compound, space group, system, theory, remark, result, experimental value
gamma-Si3N4, Fd-3m, -, DFT (r2SCAN), -, computed smallest valence-to-conduction band separation at the same k-point 4.05 eV, "band gap 4.8 eV (cubic spinel, powder, soft X-ray absorption and emission spectroscopy)"
half-Heusler IrHfSb (110), F-43m, terminated by IrHfSb over IrHfSb, DFT (r2SCAN), -, computed band gap energy at the crystal face 0.17 eV, -
rocksalt YN, Fm-3m, Y-site Mg (Mg_Y), r2SCAN with HSE06 band edges, -, E(0/-) - E_VBM 0.00 eV; E_CBM - E(0/-) 1.10 eV, -
In2Se5, C2/c, -, r2SCAN+rVV10, -, E_exfol 20.7 meV/Å^2; E_exfol/atom 94 meV atom⁻¹; single-layer ionization energy (IE) 5.58 eV; depth of the monolayer conduction band minimum below the vacuum level 3.66 eV, -
monoclinic BeNa2B2O5, C2/c, Be-site Li (Li_Be), DD-RSH-CAM, further charges may be stable, E(+/0) - E_VBM 3.12 eV; E_CBM - E(+/0) 6.52 eV; E(0/-) - E_VBM 3.30 eV; E_CBM - E(0/-) 6.34 eV, -
tetragonal CdGeN2, I-42d, N-site C (C_N), r2SCAN with HSE06 band edges, -, number of singly occupied orbitals in the +3 charge state 0.00; number of singly occupied orbitals in the +2 charge state 1; number of singly occupied orbitals in the +1 charge state 0.00; number of singly occupied orbitals in the 0 charge state 1; number of singly occupied orbitals in the -1 charge state 0.00, -
orthorhombic Ni2Si, -, single zirconium impurity atom, DFT (r2SCAN), it replaces Si; with a chemical potential of -1.27 eV for the replaced atom, heat of solution with respect to the pure elemental solute -0.02 eV, -
SrTaF7, P21/m, Ta on Sr's site, r2SCAN with HSE06 band edges, further charges may be stable, "E_ZPL (hole capture, initial charge +2) 5.24 eV; reorganisation energy λ for hole capture by a centre of charge +2 2.03 eV; ⟨ħω⟩ (h⁺ capture, initial q = +2) 52 meV; classical energy barrier for hole capture by multiphonon emission at charge +2 1.27 eV; vertical emission energy for radiative hole capture by the +2 state 3.21 eV; emission bandwidth at room temperature for hole capture by a center of charge +2 0.88 eV", -
tetragonal Sr3O5C, I4/mcm, "O-site F (F_O), Wyckoff position 4c at (0, 0, 0)", r2SCAN with HSE06 band edges, further charges may be stable, number of singly occupied orbitals in the +1 charge state 0.00; number of singly occupied orbitals in the 0 charge state 1, -
Bi1.467Sb0.533Te3, R-3m, random alloy, hybrid DFT (HSE06), -, computed bandgap bowing coefficient b 0.17 eV, -
alpha-gallium(III) oxide, "R-3c, #167", thulium-on-gallium substitution, r2SCAN with HSE06 band edges, 4f levels left out, E(+/0) - E_VBM 0.77 eV; E_CBM - E(+/0) 3.85 eV, -
RbNdW2O8, C2/c, "(001) surface, ending in O over O and O, from the bulk band edges", hybrid DFT (HSE06), 4f levels left out, EA 2.93 eV, -
orthorhombic FeTe (001), Cmme, terminated by Te over 2 Fe, r2SCAN+rVV10, -, E_surf 0.18 J/m², -
orthorhombic InZn2Ca (101), Pmma, terminated by a half layer of Zn over Ca, DFT (r2SCAN), -, E_vac − EF 3.23 eV, -
monoclinic TiTeSe4, C2/m, -, hybrid DFT (HSE06), -, computed bandgap in the monolayer limit 0.70 eV, -
tetragonal HfSiO4, I41/amd, F-P pair (F_O–P_Si), hybrid DFT (HSE06), -, metastable E(-/2-) - E_VBM 5.50 eV; metastable E_CBM - E(-/2-) 1.74 eV; metastable E(2-/3-) - E_VBM 6.89 eV; metastable E_CBM - E(2-/3-) 0.35 eV; metastable E(3-/4-) - E_VBM 5.61 eV; metastable E_CBM - E(3-/4-) 1.63 eV, -
triclinic CuC3NH4I, P-1, "Cu-site vacancy (V_Cu), in equilibrium with the competing phases the host would decompose into", r2SCAN+rVV10 with HSE06 band edges, -, defect formation energy E^f for a mid-gap Fermi level 0.59 eV, -
Ni0.875Sn0.125O, Fm-3m, substitutionally disordered alloy, r2SCAN+U, -, cell volume per atom 10.0 Å^3/atom, -
1T-HfS2, P-3m1, "neutral Hf vacancy, Hf-rich", r2SCAN+rVV10, -, ΔM_tot 0.0 μ_B, -
Sc1.5In0.5Si2O7, C2/m, substitutionally disordered alloy, DFT (r2SCAN), -, cell volume per atom 11.6 Å^3/atom, -
monoclinic La2BC, C2/m, -, r2SCAN+rVV10, -, E_exfol 65.9 meV/Å^2; E_exfol/atom 224 meV atom⁻¹; density of states D(EF) of the free-standing layer 0.67 per eV per atom; work function of the layer 3.16 eV; net moment μ_net of the free-standing layer 0.18 μB per formula unit, -
V0.75Ti2.25O5, P-1, substitutionally disordered alloy, r2SCAN+U, -, "energy of mixing -30.9 meV atom⁻¹; regular-solution interaction parameter -0.440 eV per shared site; net spin magnetic moment per atom 0.34 Bohr magnetons per atom; mass per unit volume 4.36 g/cm^3; deviation from Vegard's law, (V − V_Vegard)/V_Vegard 0.1 %", -
tetragonal BiPb3Pt (210), P42/mnm, terminated by Pb over Pb and 2 Pb, r2SCAN+rVV10, -, E_surf 0.59 J/m², -
HgCdSeS, R3m, "In on Cd's site, in the growth that favours it most", r2SCAN+rVV10 with HSE06 band edges, -, defect formation energy E^f for a mid-gap Fermi level -0.23 eV, -
Sr2YbSbO6, P21/c, "(010) surface, ending in O over O and SrO, from the bulk band edges", DFT (r2SCAN), -, IP 5.96 eV, -
Bi2MgO4, C2/m, Bi vacancy, r2SCAN with HSE06 band edges, -, E(3+/2+) - E_VBM 0.08 eV; E_CBM - E(3+/2+) 3.15 eV; E(2+/+) - E_VBM 0.62 eV; E_CBM - E(2+/+) 2.61 eV; E(+/0) - E_VBM 0.85 eV; E_CBM - E(+/0) 2.38 eV, -
orthorhombic AgPtMg4La2 (100), Amm2, terminated by a half layer of Mg over LaAg, DFT (r2SCAN), -, E_vac − EF 3.36 eV, -
hexagonal Nb3CrS6 (0001), P6322, terminated by Cr over 3 S, DFT (r2SCAN), -, E_vac − EF 3.18 eV, -
tetragonal CoAg2Ba2O2Se2 (001), I4/mmm, "terminated by a half layer of Ag over Se, from the bulk band edges", DFT (r2SCAN), -, EA 4.02 eV, -
hexagonal CuLa3SiSe7, P63, Cu-site vacancy (V_Cu), DD-RSH-CAM, further charges may be stable, E(+/0) - E_VBM 0.26 eV; E_CBM - E(+/0) 2.21 eV; E(0/-) - E_VBM 0.44 eV; E_CBM - E(0/-) 2.04 eV, -
wurtz-stannite SnCdLi2S4, -, Sn-site Al (Al_Sn), r2SCAN with HSE06 band edges, -, FWHM at room temperature of the luminescence from electron capture by a centre of charge 0 0.57 eV, -
tetragonal Hf3Si (112), I4/mmm, terminated by Hf3Si over Hf3Si, DFT (r2SCAN), -, E_vac − EF 4.05 eV, -